Relaxed structures from a DFT study of Be on Si's site in ZrSiO4 (I41/amd)

They can include metastable forms and reference structures, such as a clean host or a free molecule. Learned potentials proposed many of the starting structures, and made any amorphous part.

A periodic cell (BeO64Si15Zr16, charge +1, net moment 3 μB), relaxed in DD-RSH-CAM with forces of up to 0.19 eV/Å left:
96
Lattice="6.6226 -6.6226 5.988 6.6226 6.6226 5.988 -6.6226 -6.6226 5.988" pbc="T T T"
O -1.205 -1.652 2.645
O 1.206 -1.651 2.645
Si 0 -1.625 3.725
Zr 3.414 1.652 3.756
O 3.312 -2.864 4.165
O 3.297 -0.442 4.166
O 0 -0.355 4.734
O 0 -2.815 4.825
Zr 0 -4.958 5.231
Si 3.3 -1.655 5.242
O -4.537 -5.006 5.69
O -2.111 -4.965 5.667
O 2.111 -4.966 5.666
O 4.537 -5.007 5.689
O 4.528 1.648 5.67
O 2.107 1.653 5.656
O 4.506 -1.658 6.316
O 2.086 -1.644 6.314
Si -3.317 -4.972 6.75
Si 3.317 -4.972 6.749
Zr 6.623 -1.717 6.727
Si 3.308 1.651 6.743
Zr 6.623 4.859 6.717
Zr 0 -1.663 6.76
O 0.001 -6.165 7.143
O 6.624 -3.731 7.067
O 6.624 -6.18 7.242
O 0 -3.753 7.156
O 6.623 0.428 7.167
O 6.623 2.83 7.166
O -3.317 -6.176 7.833
O 3.317 -6.176 7.833
O -3.296 -3.766 7.829
O 3.296 -3.765 7.829
O 3.308 0.446 7.819
O 3.317 2.86 7.815
Be 6.626 -4.81 8.146
Zr -3.309 -8.291 8.232
Zr 3.31 -8.291 8.232
Si 0.002 -4.964 8.22
Zr 3.314 -1.654 8.232
Si 6.623 1.62 8.248
O -1.209 -8.248 8.635
O 1.21 -8.248 8.635
O -1.205 -1.657 8.667
O 1.206 -1.657 8.667
O 5.409 -1.68 8.656
O 7.838 -1.681 8.656
O -1.193 -4.975 9.309
O 1.195 -4.975 9.31
O 5.409 -4.915 9.255
O 7.838 -4.915 9.251
O 5.417 1.647 9.326
O 7.828 1.647 9.326
Si 0 -8.249 9.707
Zr 3.21 -4.971 9.744
Si 6.623 -1.674 9.719
Zr 3.311 1.646 9.74
Zr 9.935 1.645 9.74
Si 0 -1.647 9.751
O 3.315 -0.458 10.15
O 9.93 -0.458 10.15
O 3.311 -9.487 10.152
O 3.326 -7.064 10.154
O 3.312 -2.882 10.158
O 9.935 -2.882 10.158
O 0 -9.472 10.753
O 0 -7.057 10.794
O 0 -2.886 10.809
O 6.623 -2.924 10.757
O 0 -0.457 10.848
O 6.623 -0.478 10.813
Zr 0 -11.517 11.228
Si 3.323 -8.278 11.23
Si 3.313 -1.664 11.226
Si 9.933 -1.664 11.226
Zr 0.001 -5.007 11.257
Zr 6.622 -4.958 11.316
O 4.516 -4.97 11.646
O 2.096 -4.975 11.658
O 2.117 -8.28 12.304
O 4.537 -8.266 12.302
O 2.102 -1.661 12.303
O 4.523 -1.669 12.299
O 8.722 -1.669 12.299
O 11.144 -1.661 12.303
Si 3.314 -4.972 12.732
Zr 6.623 -1.639 12.723
O 6.623 -6.167 13.16
O 6.623 -3.754 13.159
O 3.314 -6.177 13.808
O 3.306 -3.763 13.803
Zr 3.31 -8.278 14.22
Si 6.623 -4.96 14.245
O 5.41 -4.954 15.307
O 7.836 -4.955 15.308

A periodic cell (BeO64Si15Zr16, charge +1, net moment 3 μB), relaxed in HSE06:
96
Lattice="6.6226 -6.6226 5.988 6.6226 6.6226 5.988 -6.6226 -6.6226 5.988" pbc="T T T"
O -1.214 -1.654 2.644
O 1.214 -1.654 2.644
Si 0 -1.632 3.723
Zr 3.401 1.651 3.757
O 3.313 -2.875 4.165
O 3.292 -0.437 4.165
O 0 -0.354 4.73
O 0 -2.827 4.826
Zr 0 -4.958 5.232
Si 3.3 -1.658 5.242
O -4.545 -5.011 5.69
O -2.104 -4.966 5.666
O 2.105 -4.966 5.666
O 4.546 -5.011 5.691
O 4.533 1.649 5.669
O 2.099 1.652 5.655
O 4.515 -1.658 6.316
O 2.079 -1.645 6.314
Si -3.316 -4.973 6.75
Zr 6.623 -1.715 6.725
Si 3.307 1.651 6.742
Zr 6.623 4.871 6.719
Si 3.317 -4.973 6.75
Zr 0 -1.657 6.76
O 0.001 -6.173 7.142
O 6.623 -3.736 7.086
O 6.624 -6.189 7.246
O 0.001 -3.743 7.156
O 6.623 0.419 7.165
O 6.623 2.839 7.165
O -3.32 -6.184 7.834
O 3.321 -6.184 7.834
O -3.302 -3.758 7.828
O 3.302 -3.758 7.829
O 3.308 0.439 7.819
O 3.316 2.868 7.814
Zr -3.306 -8.292 8.233
Zr 3.306 -8.292 8.233
Si 0 -4.963 8.219
Be 6.625 -4.822 8.16
Zr 3.313 -1.653 8.231
Si 6.623 1.62 8.246
O -1.216 -8.248 8.638
O 1.217 -8.248 8.638
O -1.213 -1.653 8.668
O 1.214 -1.654 8.668
O 5.401 -1.674 8.652
O 7.845 -1.675 8.652
O -1.202 -4.974 9.308
O 1.202 -4.974 9.308
O 5.404 -4.922 9.265
O 7.843 -4.922 9.263
O 5.41 1.648 9.324
O 7.836 1.648 9.325
Si 0 -8.252 9.711
Zr 3.223 -4.972 9.746
Si 6.623 -1.665 9.714
Zr 3.311 1.646 9.737
Zr 9.936 1.646 9.737
Si 0 -1.643 9.751
O 3.316 -0.449 10.149
O 9.93 -0.449 10.149
O 3.311 -9.497 10.153
O 3.332 -7.06 10.153
O 3.317 -2.887 10.157
O 9.929 -2.887 10.157
O 0 -9.483 10.758
O 0 -7.054 10.799
O 0 -2.888 10.809
O 6.623 -2.925 10.75
O 6.623 -0.466 10.812
O 0 -0.443 10.849
Zr 0 -11.526 11.233
Si 3.323 -8.28 11.23
Si 3.315 -1.662 11.226
Si 9.931 -1.662 11.226
Zr 0 -4.999 11.251
Zr 6.623 -4.955 11.298
O 4.525 -4.97 11.644
O 2.09 -4.974 11.657
O 2.109 -8.281 12.303
O 4.545 -8.267 12.302
O 2.096 -1.655 12.303
O 4.532 -1.668 12.3
O 8.714 -1.668 12.299
O 11.15 -1.655 12.304
Si 3.316 -4.972 12.73
Zr 6.623 -1.641 12.725
O 6.623 -6.176 13.155
O 6.623 -3.743 13.156
O 3.315 -6.184 13.807
O 3.307 -3.755 13.802
Zr 3.311 -8.276 14.219
Si 6.623 -4.959 14.24
O 5.403 -4.957 15.306
O 7.843 -4.957 15.306
